- PaB₁₂ (Fm3̄m): r2SCAN+rVV10 volume per atom 8.1 A^3/atom
- OsGa₂₄B₇N₃₂ (P1): r2SCAN volume per atom 10.3 A^3/atom
- D024 Pd₃Ti (P6₃/mmc): r2SCAN volume per atom 14.8 A^3/atom; vs experiment: Pd3Ti (Pm-3m): volume = 13.94 Å³/atom (diffraction)
- K₃SbSe₄ (I4̄3m): r2SCAN+rVV10 volume per atom 31.2 A^3/atom; vs experiment: K3SbSe4 (R3c): volume = 31.74 Å³/atom (diffraction)